DFT results

[PBE+D3(BJ)] copper dichloride in P4/mmm, No. 123 (remark: doubtful): average DOS within approximately ±0.2 eV of the Fermi level = 0.560 states/eV per atom
[PET-OMat-S (machine-learned potential)] GST225 in Cm, No. 8, -1.2% strain applied along the [001] axis: ΔE vs. the undeformed cell = 0.803 meV/atom, tension-positive uniaxial stress = -0.665 GPa
[GGA-PBE] HfSiC₂ in P3m1, No. 156 (remark: doubtful): average electron effective mass = 0.69 m₀
[HSE06@PBE] SnGe2Si3N8 in Pm, -1% uniaxial strain along [100]: theoretical direct gap Eg,dir = 4.078 eV
[PBE+U] MgNi₂O₄ in I4₁/amd, No. 141: formation enthalpy = -1.59 eV/atom
[PBE+U] barium monoferrite (BaFe2S4) in I4/m: total magnetic moment per atom = 0.00 Bohr magnetons per atom
[r²SCANh] SrSnCrNbO6 in F-43m (remark: not the ground state): maximum atom-resolved spin moment = 2.802 μ_B
[LDA] GeSb₂S₄, two-dimensional crystal (remark: doubtful): E_vac − E_VBM = 6.20 eV
[GGA-PBEsol] ordered Sc₀.₂₅Ga₀.₂₅Al₀.₅N in P3m1, No. 156, under biaxial strain of -1.5% in the (0001) plane: perpendicular strain ε⊥ along the (0001) normal = 1.059 %
[GW (G₀W₀@PBE)] ordered In₀.₅Sc₀.₅N in P3m1, No. 156: theoretical band gap Eg = 2.12 eV
[GGA-PBEsol] Ga₂NP in P6̄m2, No. 187, with the lattice vectors of Al₂NP: theoretical band gap Eg = 0.00 eV
[GGA-PBE] NaMgAs in P4/nmm, -1.2% biaxial strain in the (001) plane: volume = 23.0 A^3/atom [observed: unstrained NaMgAs (P4/nmm): volume 23.18 Å³/atom (diffraction)]
[PET-MAD-S 1.6 (machine-learned potential)] MgCu₇S₆Se₂ in P3m1, No. 156 (remark: without LO-TO splitting): highest optical phonon frequency at Γ = 375 cm⁻¹
[HSEsol] NbV₃O₈ in C2/m, No. 12: total magnetic moment per atom = 0.33 Bohr magnetons per atom
[rVV10] TiW₃O₈ in P2/m, No. 10: average DOS within approximately ±0.4 eV of the Fermi level = 0.462 states/eV per atom
[PBE+U] Mn₃PO₇ in R3m, No. 160: total magnetic moment per atom = 1.09 Bohr magnetons per atom
[GW (G₀W₀@PBE)] zinc-blende SiGe in F-43m: theoretical direct gap Eg,dir = 2.533 eV
[PW91] PtAgCu₃ in R3m, No. 160, under biaxial strain of +2.4% in the (112̄0) plane: average DOS within approximately ±0.2 eV of the Fermi level = 0.342 states/eV per atom
[GFN1-xTB (tight binding)] GeSi₂ in C2/c, No. 15, under biaxial strain of -2.4% in the (001) plane: ΔE vs. the undeformed cell = 14.77 meV/atom, avg. in-plane stress (+ = tension) = -4.458 GPa
[PBEsol+D3(BJ)] ordered Cd₀.₇₅Zn₀.₂₅Se₀.₇₅Te₀.₂₅ in P3m1, No. 156: theoretical direct gap Eg,dir = 0.580 eV
[GGA-PBEsol] HfZrNb2O8 in Pmm2, -1% biaxial strain in the (001) plane (remark: doubtful: the average over energy may be far from the value at the Fermi level itself, and can even change the other way): average DOS within approximately ±0.4 eV of the Fermi level = 0.468 states/eV per atom
[PBE+D3(BJ)] MgCu2O3, sheet (remark: doubtful): work function = 4.21 eV
[LDA] Au2PdSn3 in R-3c (remark: doubtful: it includes the strain energy of another functional's geometry): formation enthalpy = -0.35 eV/atom
[GGA-PBE] cubic perovskite calcium titanium trioxide: average electron effective mass = 0.56 m₀
[GGA-PBEsol] MgAl2 in Fd-3m, +1.5% biaxial strain in the (001) plane, other dimensions held: lowest zone-center optical phonon frequency (negative if imaginary) = 109.0 cm⁻¹
[LDA] MoReSe4 in P-6m2, on the lattice of MoReS4: DOS(EF) = 0.524 states/eV per atom
[GGA-PBE] tetragonal barium metatitanate, under biaxial strain of +2% in the (001) plane (remark: without LO-TO splitting): highest optical phonon frequency at Γ = 534 cm⁻¹ [observed: unstrained BaTiO3 (P4mm): highest zone-centre phonon 515 cm⁻¹ (single crystal, Raman)]
[PBE+D3(BJ)] NbSnSe2Te2 in P2/m, -1.5% biaxial strain in the (001) plane: volume = 25.8 A^3/atom
[GGA-PBE] ReNb in Pm-3m, at 4 GPa: unit-cell edge length a = 3.184 Å, volumetric mass density = 14.36 g cm⁻³, average nearest-neighbor distance = 2.758 Å, mean Re-site bond distance (CN = 8) = 2.758 Å [observed: Nb0.5Re0.5 (alloy, σ, P42/mnm) at ambient pressure: density 14.4 g/cm³]
[GGA-PBEsol] MgCd2Te3 in P3m1: volume = 33.9 A^3/atom
[PBE+U] LiAsVO₄ in Cmcm, No. 63: maximum atom-resolved spin moment = 2.680 μ_B
[GGA-PBE] hexagonal close-packed titanium, under biaxial strain of +1% in the (0001) plane: perpendicular strain ε⊥ along the (0001) normal = -0.856 %